| Compound | Symmetry | Case | experimental value | Method | Remark | V/N [Å3/atom] |
|---|---|---|---|---|---|---|
| Ba2OsBiO6 | R-3 | - | - | r²SCAN+D3(BJ) | not the ground state | 15.3 |
| Ba2SH2 | P-3m1 | at 1.5 GPa | - | r²SCAN+D3(BJ) | - | 24.6 |
| InGa$_4$Bi$_5$ | I$\bar{4}$m2 | - | - | optB88-vdW | - | 35.4 |
| Nb$_4$Mn | I4/m | +1% biaxial strain in the (001) plane | - | r²SCAN+rVV10 | - | 16.6 |
| Al$_5$P$_2$As$_2$Sb | R3m | at 1.5 GPa | - | PBE0 | - | 22.6 |
| Pb$_4$CGe$_3$ | P$\bar{4}$m2 | +3% biaxial strain in the (001) plane | - | r2SCAN | - | 29.1 |
| Mo$_2$SnN | P6$_3$/mmc | - | - | MACE-MPA-0 (machine-learned potential) | - | 15.4 |
| SrPbSn$_2$O$_6$ | R3 | - | - | r2SCAN | - | 15.1 |
| CaPdAlSi$_2$ | I$\bar{4}$m2 | +1.2% biaxial strain in the (100) plane | - | PBEsol | - | 17.5 |
| Mg$_3$Pt$_6$CoNi$_2$ | C2/m | - | - | r²SCAN+rVV10 | - | 14.0 |
| AgAlGeSe$_2$S$_2$ | C2 | - | - | MACE-MPA-0 (machine-learned potential) | - | 24.4 |
| SrGe$_3$Si | I4mm | - | - | PBEsol+D3(BJ) | - | 20.4 |
| BaPdLiGa | R3m | - | - | MS1 | - | 24.4 |
| SrRu2P2 | Fmmm | - | - | r2SCAN | - | 18.4 |
| ZnCdSSe | Cm | +1% biaxial strain in the (001) plane | - | BLYP+D3(BJ) | - | 24.4 |
| GeSi3 | R3m | +1.6% biaxial strain in the (0001) plane | - | r2SCAN | - | 21.2 |
| NaGaGeS$_4$ | I$\bar{4}$ | - | - | vdW-DF3-opt2 | - | 23.7 |
| MgYCu$_2$ | Fm$\bar{3}$m | - | - | r2SCAN | - | 18.1 |
| magnesium metatitanate | Cmcm | - | MgTiO3 (R-3): volume = 10.26 Å³/atom (diffraction) | r²SCAN+D3(BJ) | - | 9.5 |
| BaGa$_2$Se$_2$Te$_2$ | Cccm | - | - | HISS | - | 32.7 |
| ZnAlAsSe | R3m | - | - | BEEF-vdW | - | 23.9 |
| tetragonal lanthanum vanadate | I4$_1$/amd | - | LaVO4 (P21/c): volume = 13.90 Å³/atom (293 K, diffraction) | PET-OMat-S (machine-learned potential) | - | 15.6 |
| GaVO4 | Fd-3m | - | - | r²SCAN+D3(BJ)-ATM | - | 11.4 |
| BiSbGeO5 | Cm | - | - | r2SCAN | - | 14.6 |